Computed values

With r2SCAN+D4, we obtain for AgI in F-43m a volume of 35 Å³/atom. Measurements on it find a volume of 34.31 Å³/atom (diffraction).

With r2SCAN+rVV10, we obtain for FPb3S3Tl in #156 a volume of 25 Å³/atom.

With DFT (r2SCAN), we obtain for Lu2Au2Sn in P4/mbm a volume of 22 Å³/atom.

Calculations on LaRhSi in #198 with DFT (r2SCAN) yield a volume of 22 Å³/atom.

With DFT (r2SCAN), we obtain for Nd14Ti15O39S12 in Pmm2 a volume of 15 Å³/atom.

With DFT (r2SCAN), we obtain for AlB2-type NbB2 in P6/mmm a volume of 9 Å³/atom.

With DFT (r2SCAN), we obtain for Ca3Pb in #221 a volume of 32 Å³/atom.

Calculations on HfSeTe2 in #11 with r2SCAN+rVV10 yield a volume of 28 Å³/atom.

Calculations on AgGaTe2 (silver gallium ditelluride) in #122 with HSE06+D3 yield a volume of 29 Å³/atom. Measurements on it find a volume of 29.51 Å³/atom (diffraction).

Calculations on CsInMo2O8 in P-3m1 with DFT (r2SCAN) yield a volume of 20 Å³/atom.

With r2SCAN+D4, we obtain for F5Hg2OTa in #38 a volume of 19 Å³/atom.

With vdW-DF-cx, we obtain for As4BrKO6 in #191 a volume of 18 Å³/atom. As measured, As4BrKO6 (P6/mmm) has a volume of 17.86 Å³/atom (diffraction).

With DFT (r2SCAN), we obtain for AgF (argentous fluoride) in #119 a volume of 15 Å³/atom. Measurements on AgF (Fm-3m) find a volume of 14.89 Å³/atom (diffraction).

With DFT (r2SCAN), we obtain for Al2Rh3Zn2 in #139 a volume of 13 Å³/atom.

With DFT (r2SCAN), we obtain for NOYZn in #156 a volume of 13 Å³/atom.

Calculations on CsSrI3 (cesium strontium iodide) in #63 with r2SCAN+rVV10 yield a volume of 46 Å³/atom.

Calculations on Cl2Cs2I2Sr in #139 with r2SCAN+rVV10 yield a volume of 43 Å³/atom.

With DFT-PBEsol, we obtain for CGe2Sc2Y2 in #139 a volume of 20 Å³/atom.

With DFT (r2SCAN), we obtain for Ni4PrSn2 in #140 a volume of 17 Å³/atom.

With r2SCAN+rVV10, we obtain for As4B2O25Si8 in #146 a volume of 14 Å³/atom.

With r2SCAN+rVV10, we obtain for K2Si4O9 in P63/m a volume of 12 Å³/atom. Experimentally, K2Si4O9 (P63/m) has a volume of 12.00 Å³/atom (diffraction).

Calculations on BGaO4Sn in #26 with r2SCAN+rVV10 yield a volume of 12 Å³/atom.

Calculations on Sr3B2Se6 in R-3c with r2SCAN+rVV10 yield a volume of 26 Å³/atom.

With DFT-PBEsol, we obtain for Cu2SrZn in #166 a volume of 20 Å³/atom.